K2Sn2Si2O7 (space group P-3m1) by r2SCAN+rVV10 → cell volume per atom 15 Å3/atom
HgZn (space group P2_13) by r2SCAN → cell volume per atom 19 Å3/atom
Zr3TcOs2 (space group Immm) by r2SCAN → cell volume per atom 18 Å3/atom
HgTi2Si2N5 (space group P3m1) by r2SCAN+rVV10 → cell volume per atom 12 Å3/atom
Ni3PS4 (space group I-42m), non-spin-polarized by r2SCAN → cell volume per atom 16 Å3/atom
Li2ZnSi (space group F-43m) by r2SCAN → cell volume per atom 14 Å3/atom [lab value: Li2ZnSi (P-3m1): volume = 16.06 Å³/atom (diffraction)]
HfNbH3 (space group R3m) by r2SCAN → cell volume per atom 10 Å3/atom
Li2MgAl3 (space group I41/amd) by PBEsol → cell volume per atom 17 Å3/atom
AcAgPo2 (space group P2_1/c) by r2SCAN → cell volume per atom 35 Å3/atom
Na2SrPb (space group P6_3/mmc) by r2SCAN → cell volume per atom 36 Å3/atom
RaBaNi2O6 (space group Pmmn) by r2SCAN+U → cell volume per atom 14 Å3/atom
Na2ZnSiS4 (space group C2) by r2SCAN → cell volume per atom 22 Å3/atom
Na3CrO3F3 (space group R3) by r2SCAN+rVV10 → cell volume per atom 12 Å3/atom
La3PH4S (space group I4mm) by r2SCAN → cell volume per atom 18 Å3/atom
CaMgGe (space group Pnma) by r2SCAN → cell volume per atom 23 Å3/atom
MgTiO(PO4)F (space group P212121) by PBEsol → cell volume per atom 11 Å3/atom